Calculations on Ca2Ir4ZnGe3 [P-4m2, tetragonal] with PET-OMAD-S (machine-learned potential) yield a lowest zone-centre optic mode frequency (negative when imaginary) of 39.98 cm-1.
Calculations on MgHgTe2 [C2/c] with SCAN+rVV10 (remark: doubtful) yield a CBM effective mass of 0.36 m_0.
With r²SCAN+D3(BJ), we obtain for ordered Ge0.4Sn0.6S1.2Se0.8 [P3m1, trigonal] a CBM effective mass of 0.57 m_0.
Calculations on AgCu2PS4 [I-42m, tetragonal] with WC yield a calculated Eg^dir of 1.323 eV.
Calculations on ordered LaCd0.5Zn0.5PO [P-4m2, tetragonal] (at the lattice parameters of La2CdZnAs2O2) with DFT (PBEsol) yield a C33 of 84.07 GPa, a C44 of 18.10 GPa, a Poisson's ratio (Hill) of 0.286, an isotropic aggregate VP of 4.184 km/s, a transverse sound velocity vt of the polycrystalline aggregate of 2.292 km/s and an elastic Debye temperature θD of 284.0 K.
With PET-OMAD-S (machine-learned potential), we obtain for WN (tungsten mononitride) [Pnma, orthorhombic] a volume per atom of 10.1 Å3/atom. In experiments on WN (P-6m2), the volume is 10.23 Å³/atom (diffraction).
Calculations on ordered Sc4CNSe1.5S0.5 [C2/m, monoclinic] with PET-OMAD-S (machine-learned potential) yield a heat of formation of -1.60 eV per atom.
Calculations on YPd5Al4 [P4/mmm, tetragonal] with r²SCAN+SOC yield a volume per atom of 15.5 Å3/atom.
With DFT (PBEsol), we obtain for CdAl4Sb4Se [R3m, rhombohedral] ([11-20] axis strained uniaxially by +1.2%) a calculated Eg^dir of 0.689 eV.
With DFT (LDA), we obtain for Pd7Pb [Fm-3m, cubic] (at the lattice parameters of Ag7Pb) a bulk modulus of 88 GPa.
With hybrid DFT (HSE06), we obtain for CoRh3P4S4 [R3, rhombohedral] a volume per atom of 14.4 Å3/atom.
Calculations on HgAg4 [Immm, orthorhombic] with optPBE-vdW yield a calculated bandgap energy of 0.00 eV.
Calculations on BaCrSe3 [Pm-3m] with r²SCAN-L (remark: not the ground state) yield a net spin moment of 0.57 μ_B/atom.
With PET-OMat-S (machine-learned potential), we obtain for ordered MgBeS1.5Te0.5 [Pmmm, orthorhombic] a lowest zone-centre optic mode frequency (negative when imaginary) of -375.4 cm-1.
Calculations on Ba3FeSn2O9 [P-3m1, trigonal] ([11-20] axis strained uniaxially by +1.6%) with hybrid DFT (HSE06) yield a net spin moment of 0.27 μ_B/atom.
Calculations on TaRuCu4 [F-43m, cubic] with SevenNet-l3i5 (machine-learned potential) yield a bulk modulus of 254 GPa.